DFT results

1. Sr2Hf3O8 (C2/m): DD-r²SCANH calculated band gap 7.3 eV
2. RuCo3Al4 (P4/mmm): mBEEF cell volume per atom 12 Å³/atom
3. ordered Sn0.5Ge0.25Si0.25 (P3m1): HSE06 calculated band gap 0.0 eV
4. ordered In0.25Al0.75Sb0.5P0.5 (P3m1), +1.5% strain along the [1-100] axis, no transverse cell relaxation: DD-RSH-CAM calculated minimum direct energy gap 0.679 eV
5. BaZnF5 (C2/c): PBEsol lowest Γ-point phonon frequency excluding acoustic modes (imaginary reported as negative) 20.64 cm⁻¹
6. InVO4 (Cmcm), -0.75% biaxial strain in the (100) plane: GLLB-SC calculated minimum direct energy gap 4.957 eV
7. CaZnAsN (P4/nmm): HSE06 cell volume per atom 17 Å³/atom
8. Li9NSe3 (Pm-3m): DSH calculated minimum direct energy gap 3.903 eV
9. ε-NiIn (P6/mmm): HSE06 (remark: without LO-TO splitting) highest optical phonon frequency at Γ 241 cm⁻¹
10. CaCuPtSi2 (I-4m2): PBEsol average DOS within approximately ±0.2 eV of the Fermi level 0.449 states/eV per atom
11. Ca2ZnNiRu (Cm): HSE06 cell volume per atom 20 Å³/atom
12. Mg3BN3 (P63/mmc): PET-OMat-S (machine-learned potential) cell volume per atom 13 Å³/atom; vs measured: volume 12.46 Å³/atom (diffraction)
13. Pt2AgAu (P2/m), under biaxial strain of +2% in the (001) plane: PET-MAD-S 1.6 (machine-learned potential) (remark: without LO-TO splitting) highest optical phonon frequency at Γ 181 cm⁻¹
14. B5N2P2As (Imm2): PBEsol longitudinal sound speed in the polycrystalline material 10.77 km/s, polycrystalline transverse sound velocity 6.790 km/s, ΘD (elastic) 1053 K
15. ScAgSe2 (P-3m1): r2SCAN a-axis lattice constant 3.900 Å, cell parameter along the c axis 6.625 Å, crystal density 5.915 g cm⁻³, average distance from each atom to its closest neighbor 2.762 Å; vs measured: ScAgSe2 (orthorhombic, AgErSe2 type, P212121): density 5.33 g/cm³ (X-ray density)
16. In3Al4P7 (R3m): HSE06 ΔHf -0.5 eV per atom